Simulation summary

At the r²SCAN level, GeNa2S4Sr (I-42m) (under uniaxial strain of +3% in the [001] direction) shows a calculated lowest direct bandgap of 2.903 eV. As measured, unstrained GeNa2S4Sr (R3c) has a band gap of 3.8 eV (powder, optical absorption edge).

According to HSE06, KLaO6Ti2 (P4/mmm) has a calculated lowest direct bandgap of 3.564 eV.

At the HSE06 level, a sheet of WMoS4 (+4% biaxial strain in its plane) shows a calculated lowest direct bandgap of 1.884 eV.

According to PBEsol, C3Si2Sn (I-4m2) (ε_biax = +2.4% in the (001) plane) has a calculated lowest direct bandgap of 1.613 eV.

According to HSE06, Mg2SiO4 (Fd-3m) has a calculated lowest direct bandgap of 6.922 eV. Measurements on Mg2SiO4 (forsterite, Pnma) find a band gap of 7.8 eV.

At the PBEsol level, Mo2S3Se5W2 (P3m1) (ε_biax = -0.75% in the (0001) plane) shows a calculated lowest direct bandgap of 1.214 eV.

According to mBJ, zincblende BP has a calculated lowest direct bandgap of 4.259 eV. As measured, BP (F-43m) has a smallest direct gap of 4.25 eV (film, photo- and electroreflectance).

According to PBE0@PBE, Ga2IP (R3m) has a calculated lowest direct bandgap of 2.021 eV.

According to LDA, tetragonal O3W (P4/nmm) (ε_biax = +0.8% in the (001) plane) has a calculated lowest direct bandgap of 0.537 eV. As measured, unstrained O3W (P21/c) has a smallest direct gap of 3.5 eV (direct optical gap, photoelectrochemical).

According to rev-vdW-DF2, GeO2Sn (Pmc21) has a calculated lowest direct bandgap of 1.675 eV.

At the LDA level, O6Pb2SnTi (P4mm) (remark: doubtful: it relaxed to a cell whose proportions differ from the given one's by over 8%) shows a calculated lowest direct bandgap of 2.260 eV.

At the PBE level, CdHgS4Zn2 (Cm) (ε_biax = -3.6% in the (010) plane) shows a calculated lowest direct bandgap of 0.884 eV.